| crystal | symmetry | system | method | remark | result | observed |
|---|---|---|---|---|---|---|
| GeSiO4 | P-421m | (100) surface, 8.6 Å film | PBE+D3 | - | calculated electronic band gap 3.0 eV | - |
| lanthanum tantalum oxide (LaTaO4) | C2/c | - | PBE0@PBE | - | calculated electronic band gap 6.6 eV | - |
| CoNiAl2 intermetallic | P4/mmm | (110) surface, 11.9 Å thick | PBEsol | - | mean density of states in a window of roughly ±0.2 eV centred on EF 0.571 states/eV per atom | - |
| rhombohedral Bi2Te3 | - | sheet, layer number N = 1 | r²SCAN+D3(BJ) | - | average electron effective mass 0.11 m0 | - |
| Cl2MgNa4Te2 | I4/mmm | - | PBE | - | calculated minimum direct band gap 1.382 eV | - |
| PtCu2Al2 intermetallic | C2/m | - | PET-OMat-S (machine-learned potential) | - | isotropic shear modulus μ (Hill approximation) 47.31 GPa; VRH Young's modulus 128.2 GPa; Voigt-Reuss-Hill Poisson ratio ν_VRH 0.354; polycrystalline longitudinal sound velocity 4.779 km s⁻¹; vt (polycrystal) 2.270 km s⁻¹; θD from elastic constants 318.5 K | - |
| MgAg2 | Immm | (001) surface, 8.8 Å film | LDA | - | surface energy 1.4 J/m2 | - |
| TiFe intermetallic | Pm-3m | (110) surface, 6.2 Å thick | EAM (force field) | - | surface energy 1.8 J/m2 | - |
| copper silver bromide (Cu3AgBr4) | P-43m | - | PET-MAD-S 1.6 (machine-learned potential) | - | formation energy -0.4 eV atom⁻¹ | - |
| vanadium tantalum niobium carbide (VTaNbC3) | P3m1 | neutral missing Nb atom, 24-atom cell, μi = μi(pure element) | r2SCAN | - | energy of formation 4.3 eV | - |
| ordered Sn0.5Si0.5O2 | C2221 | Sb substituting for Sn, 1 out of 4 | AM05 | - | net spin magnetic moment per cell 1 μ_B; largest on-site spin moment 0.335 μ_B | - |
| Ru4GeSi3 | R3 | Ir substituting for Ru (next to 1 Ge, 6 Ru and 6 Si), 1 in 16 | PBE | - | ΔE_sub 0.2 eV | - |
| perovskite LaLuO3 (001) surface | - | 11.6 Å thick | PBE | - | ionization potential 4.8 eV | - |
| Ag2NiSn | P4/nmm | - | PET-OMat-S (machine-learned potential) | without LO-TO splitting | highest optical phonon frequency at Γ 186 cm^-1 | - |
| Th2Cu intermetallic | - | (101) film, about 9 Å thick, with gold in place of the outermost copper | LDA | - | workfunction 3.6 eV | - |
| ordered TiCl1.5Br1.5 | Cm | sheet, 2-layer stack | PBE+D3(BJ) | - | largest on-site spin moment 0.844 μ_B | - |
| sodium lithium sulfide (Na2LiS3) | Amm2 | - | PBE+D3(BJ) | doubtful: it includes the strain energy of another functional's geometry | formation energy -1.0 eV atom⁻¹ | - |
| ordered Mg0.75Zn0.25S (11-20) surface | P-6m2 | 8.4 Å thick | PBEsol | - | ionization potential 5.7 eV | - |
| Mn4Pt5Ni7 | Cmm2 | - | PBEsol | - | formation energy -0.2 eV atom⁻¹ | - |
| ClCuTe2 | P21/c | sheet, 2-layer stack | PBE+D4 | - | calculated electronic band gap 0.6 eV | bulk ClCuTe2 (P21/c): optical gap = 1.2 eV (single crystal, 298 K, spectral reflectance) |
| zinc blende CdS | F-43m | - | PET-MAD-S 1.6+D3(BJ) (machine-learned potential) | - | cell volume per atom 25 A^3/atom | volume = 24.81 Å³/atom (diffraction) |
| InGa2AlO6 | R3 | Pb substituting for Al, 1 in 4 | HSE06 | - | calculated maximum gap around the Fermi energy 1.967 eV; calculated energy separation between the highest filled and lowest empty states 0.668 eV; net spin magnetic moment per cell 0.993 μ_B; largest on-site spin moment 0.288 μ_B | - |
| Ta2MoSi6 | C222 | (001) surface, 13.1 Å film | PBE | - | mean density of states in a window of roughly ±0.2 eV centred on EF 0.587 states/eV per atom | - |
| AsGa2N (110) surface | C2/m | 6.8 Å thick | PBEsol | - | mean NN distance 1.919 Å; slab thickness between the outermost nuclei 6.079 Å; closest atom–atom distance 1.876 Å | - |